| Compound | Space group | Case | lab value | Theory | Calculated band-gap energy [eV] |
|---|---|---|---|---|---|
| CdBe4Te5 | R3m | - | - | r²SCAN+rVV10 | 1.5 |
| GaTeI | Pnnm | - | - | HSE | 2.4 |
| SrCaCuScO3S | P4/nmm | - | - | HSE | 2.9 |
| Sb3AsS6 | Pmc21 | - | - | DD-r²SCANH with spin-orbit coupling | 1.4 |
| Be3WO4N4F4 | Pna21 | - | - | r²SCAN | 5.5 |
| Zr(CO3)(OH)2 | P21 | - | - | HSE | 5.7 |
| monoclinic MgWO4 | - | - | band gap 4.06 eV (wolframite, monoclinic) | DD-RSH-CAM with spin-orbit coupling | 6.2 |
| Ca3GeS4 | Fmm2 | - | - | r²SCAN | 2.0 |
| LiLuO2 | R-3m | - | - | GW (G0W0@r²SCAN) | 6.8 |
| LiNbF6 | R-3 | - | - | optB86b-vdW | 5.6 |
| LiZr6BCl12 | R-3 | - | - | HSE | 1.1 |
| argyrodite Ag7PSe6 | - | - | - | HSE | 1.4 |
| Na8Mg9Al6SiP16 | P1 | - | - | r²SCAN | 2.1 |
| B2TeF6 | P21 | - | - | HSE | 2.4 |
| BaLaCuThS5 | Fmmm | - | - | HSE | 1.5 |
| CaAl4SnSi4O16 | P-3 | - | - | HSE | 5.2 |
| LiMgMnIn13GaAs16 | C2 | - | - | r²SCAN+rVV10 | 0.0 |
| In2GaAlP4 | P2221 | - | Al0.25Ga0.25In0.5P (alloy, F-43m): band gap 2.25 eV (disordered alloy, at direct-indirect crossover composition) | HSE | 2.3 |
| Cu15Zr16N16S16 | R3m | - | - | r²SCAN | 0.0 |
| BaSn3 | P63/mmc | - | band gap 0 eV (metallic, no gap) | r²SCAN | 0.0 |
| corundum-type Mg4Ta2O9 | P-3c1 | start: r²SCAN | - | GW (G0W0@r²SCAN) | 6.9 |
| BaSr3In2O6Cl2 | Cmm2 | - | - | HSE | 3.7 |
| hexagonal alpha-Al2S3 | - | - | band gap 4.1 eV (α, 300 K) | HSEsol | 3.8 |
| Li2BaSrGa2N4 | P21 | - | - | r²SCAN | 2.2 |
| Y2Pd12P7 | P-6 | - | - | r²SCAN+rVV10 | 0.0 |
| sodalite-type Ca4Al6O13 | - | - | - | GGA-PBEsol | 4.0 |
| Pt2ThO6 | P-31m | - | - | HSE | 3.5 |
| Ta13O33 | P2/m | - | - | r²SCAN | 0.0 |
| La11AuNb4O28 | P1 | - | - | HSE | 3.7 |
| ordered W0.5Mo0.5Se2 | Cmc21 | - | W0.5Mo0.5Se2 (monolayer, P63/mmc): optical gap 1.63 eV (monolayer, 12 K, photoluminescence) | HSE | 1.9 |
| FrRbS | P-62m | - | - | HSE | 2.5 |
| Ca2NF | I41/amd | - | - | DD-r²SCANH | 3.7 |